{"formula": "zincblende BP", "case": "biaxial ε∥ = -1%, (110) plane", "measured": "unstrained BP (F-43m): thermal conductivity = 490 W/(m K)", "xc": "PET-OMat-S (machine-learned potential)", "mean lattice thermal conductivity at 300 K [W/(m K)]": 454.1, "mean lattice thermal conductivity at 300 K with a single isotope of each element [W/(m K)]": 509.8}
{"formula": "TeO3", "sg": "R-3c", "case": "-3% biaxial strain in the (0001) plane", "xc": "PET-MAD-S 1.6+D3(BJ) (machine-learned potential)", "mean lattice thermal conductivity at 300 K [W/(m K)]": 70.99, "lattice thermal conductivity across the c axis at 300 K [W/(m K)]": 60.49, "lattice thermal conductivity along the c axis at 300 K [W/(m K)]": 91.98, "mean lattice thermal conductivity at 300 K with a single isotope of each element [W/(m K)]": 74.41}
{"formula": "GaAlN2", "sg": "No. 123", "case": "-3% strain applied along the [100] axis", "xc": "r²SCAN", "mean lattice thermal conductivity at 300 K [W/(m K)]": 30.34, "lattice thermal conductivity across the c axis at 300 K [W/(m K)]": 33.22, "lattice thermal conductivity along the c axis at 300 K [W/(m K)]": 24.60, "mean lattice thermal conductivity at 300 K with a single isotope of each element [W/(m K)]": 30.63}
{"formula": "AlInV2O8", "sg": "C2/m", "xc": "r²SCAN", "mean lattice thermal conductivity at 300 K [W/(m K)]": 11.61, "mean lattice thermal conductivity at 300 K with a single isotope of each element [W/(m K)]": 11.62}
{"formula": "Mg3BeSe4", "sg": "P-43m", "xc": "r²SCAN", "mean lattice thermal conductivity at 300 K [W/(m K)]": 20.95, "mean lattice thermal conductivity at 300 K with a single isotope of each element [W/(m K)]": 23.07}
{"formula": "NaSe", "sg": "No. 194", "xc": "r²SCAN", "mean lattice thermal conductivity at 300 K [W/(m K)]": 1.254, "lattice thermal conductivity across the c axis at 300 K [W/(m K)]": 1.377, "lattice thermal conductivity along the c axis at 300 K [W/(m K)]": 1.008, "mean lattice thermal conductivity at 300 K with a single isotope of each element [W/(m K)]": 1.264}
{"formula": "C40 CrSi2", "sg": "No. 180", "case": "-2.4% strain applied along the [0001] axis", "measured": "unstrained CrSi2 (P6222): thermal conductivity = 6.28 W/(m K), thermal conductivity = 10.5 W/(m K) (single crystal, in the basal plane, 300 K, less the electrons' part), thermal conductivity = 14.5 W/(m K) (single crystal, along c, 300 K, less the electrons' part)", "xc": "PET-OMAD-S+D3(BJ) (machine-learned potential)", "mean lattice thermal conductivity at 300 K [W/(m K)]": 30.59, "lattice thermal conductivity across the c axis at 300 K [W/(m K)]": 27.80, "lattice thermal conductivity along the c axis at 300 K [W/(m K)]": 36.15, "mean lattice thermal conductivity at 300 K with a single isotope of each element [W/(m K)]": 31.93}
{"formula": "spinel Si3N4", "case": "+2.4% strain applied along the [001] axis", "measured": "unstrained Si3N4 (P63/m): thermal conductivity = 69 W/(m K) (in the basal plane, 300 K); unstrained Si3N4 (phase not stated): thermal conductivity = 29 W/(m K) (ceramic, 298 K, hot-pressed); unstrained Si3N4 (β, P63/m): thermal conductivity = 180 W/(m K) (single crystal, along c, single grain within a sintered ceramic, thermoreflectance microscopy)", "xc": "PET-OMAD-S (machine-learned potential)", "mean lattice thermal conductivity at 300 K [W/(m K)]": 100.6, "lattice thermal conductivity across the c axis at 300 K [W/(m K)]": 103.0, "lattice thermal conductivity along the c axis at 300 K [W/(m K)]": 95.79, "mean lattice thermal conductivity at 300 K with a single isotope of each element [W/(m K)]": 103.5}
{"formula": "Ga2Al3N5", "sg": "I4/mmm", "case": "at 2 GPa", "xc": "r²SCAN", "mean lattice thermal conductivity at 300 K [W/(m K)]": 27.11, "lattice thermal conductivity across the c axis at 300 K [W/(m K)]": 29.38, "mean lattice thermal conductivity at 300 K with a single isotope of each element [W/(m K)]": 27.31}
{"formula": "TeBiI", "sg": "No. 156", "measured": "thermal conductivity = 1 W/(m K) (polycrystal, 300 K, less the electrons' part, laser flash with Dulong-Petit heat capacity), thermal conductivity = 0.86 W/(m K) (in the basal plane, 295 K, less the electrons' part)", "xc": "PET-MAD-S 1.6+D3(BJ) (machine-learned potential)", "mean lattice thermal conductivity at 300 K [W/(m K)]": 2.241, "lattice thermal conductivity across the c axis at 300 K [W/(m K)]": 3.011, "lattice thermal conductivity along the c axis at 300 K [W/(m K)]": 0.699, "mean lattice thermal conductivity at 300 K with a single isotope of each element [W/(m K)]": 2.258}
{"formula": "wurtzite MgTe", "sg": "No. 186", "xc": "GGA-PBEsol", "mean lattice thermal conductivity at 300 K [W/(m K)]": 8.190, "lattice thermal conductivity across the c axis at 300 K [W/(m K)]": 7.779, "lattice thermal conductivity along the c axis at 300 K [W/(m K)]": 9.014, "mean lattice thermal conductivity at 300 K with a single isotope of each element [W/(m K)]": 8.414}
{"formula": "hexagonal LiO", "sg": "No. 194", "case": "biaxial ε∥ = +0.8%, (10-10) plane", "xc": "PET-MAD-S 1.6 (machine-learned potential)", "mean lattice thermal conductivity at 300 K [W/(m K)]": 6.253, "lattice thermal conductivity across the c axis at 300 K [W/(m K)]": 6.655, "lattice thermal conductivity along the c axis at 300 K [W/(m K)]": 5.450, "mean lattice thermal conductivity at 300 K with a single isotope of each element [W/(m K)]": 6.320}
{"formula": "InAl3P4", "sg": "No. 38", "case": "3 GPa", "xc": "PET-MAD-S 1.6+D3(BJ) (machine-learned potential)", "mean lattice thermal conductivity at 300 K [W/(m K)]": 35.60, "mean lattice thermal conductivity at 300 K with a single isotope of each element [W/(m K)]": 35.68}
{"formula": "BeCd3S4", "sg": "No. 215", "xc": "PET-OMat-S (machine-learned potential)", "mean lattice thermal conductivity at 300 K [W/(m K)]": 7.012, "mean lattice thermal conductivity at 300 K with a single isotope of each element [W/(m K)]": 7.252}
{"formula": "Sr2PI", "sg": "P-3m1", "xc": "GGA-PBEsol", "remark": "doubtful: two programs disagree under PBEsol", "mean lattice thermal conductivity at 300 K [W/(m K)]": 1.146, "lattice thermal conductivity across the c axis at 300 K [W/(m K)]": 1.339, "lattice thermal conductivity along the c axis at 300 K [W/(m K)]": 0.760, "mean lattice thermal conductivity at 300 K with a single isotope of each element [W/(m K)]": 1.147}
{"formula": "MgCd2SeTe2", "sg": "No. 8", "case": "2 GPa", "xc": "PET-MAD-S 1.6 (machine-learned potential)", "mean lattice thermal conductivity at 300 K [W/(m K)]": 3.814, "mean lattice thermal conductivity at 300 K with a single isotope of each element [W/(m K)]": 3.876}